crystal & symmetry & case & method & remark & result & experiment \\
\hline
VWN2 & R-3m & - & WC & doubtful & D(E) averaged from about 0.2 eV below to about 0.2 eV above E$_F$ 0.786 states/eV per atom; ⟨v$_F$⟩ 3.664 10⁵ m/s & - \\
intermetallic HfTi & Pm-3m & - & PET-OMAD-S (machine-learned potential) & - & cell volume per atom 18.9 Å³/atom & - \\
intermetallic MoNi & P4/mmm & - & PBEsol & doubtful: it includes the strain energy of another functional's geometry & formation energy 0.10 eV per atom & - \\
GePb$_3$ & P-4m2 & at a pressure of 3 GPa & PBE+D3(BJ) & - & D(E) averaged from about 0.2 eV below to about 0.2 eV above E$_F$ 0.248 states/eV per atom & - \\
lanthanum lutetium aluminum oxide (LaLuAl$_2$O$_6$) & I-42m & (001)-plane biaxial strain: +2% & PBE & - & electron effective mass 0.78 m₀ & - \\
PbFCl & F-43m & - & HSE06 & - & calculated direct band gap 5.149 eV & PbFCl (P4/nmm): band gap = 5.2 eV (single crystal, reflection spectroscopy) \\
RbLaS2 & R-3m & - & r2SCAN & - & ε(0) 11.9 & - \\
copper gallium silicide (CuGaSi) & P-43m & - & revPBE & doubtful: it includes the strain energy of another functional's geometry & formation energy 0.10 eV per atom & - \\
PZT 50/50 & I4mm & (001)-plane biaxial strain: +0.75% & PET-OMat-S (machine-learned potential) & - & elastic strain energy 0.610 meV/atom; avg. in-plane stress (+ = tension) 1.003 GPa & - \\
tin silicide (SnSi$_3$) & R3m & - & PBE & - & cell volume per atom 24.1 Å³/atom & - \\
TiSiC$_2$ & P3m1 & - & RPBE & doubtful: it includes the strain energy of another functional's geometry & formation energy -0.12 eV per atom & - \\
ruthenium & - & (11-20)-plane biaxial strain: -3.6% & EAM (force field) & - & elastic strain energy 84.21 meV/atom; avg. in-plane stress (+ = tension) -23.84 GPa & - \\
intermetallic Ni$_3$Cu$_3$Al$_2$ & Pmm2 & - & PET-OMat-S (machine-learned potential) & - & formation energy -0.32 eV per atom & - \\
indium aluminum phosphide (In$_3$Al$_2$P$_5$) & R3m & under uniaxial strain of +0.8% in the [0001] direction & PBEsol & - & cell volume per atom 23.4 Å³/atom & - \\
tungsten molybdenum silicide (W$_2$MoSi$_6$) & C222 & (001)-plane biaxial strain: -2% & PET-OMat-S (machine-learned potential) & - & elastic strain energy 12.77 meV/atom; avg. in-plane stress (+ = tension) -7.945 GPa & - \\
Ca2Mn2N & P4/mmm & -1% biaxial strain in the (001) plane & PBEsol & doubtful: differences from other cells or methods may come from unequal k-meshes, smearings or other settings & maximum spin magnetic moment on a single atom 3.853 μ_B & - \\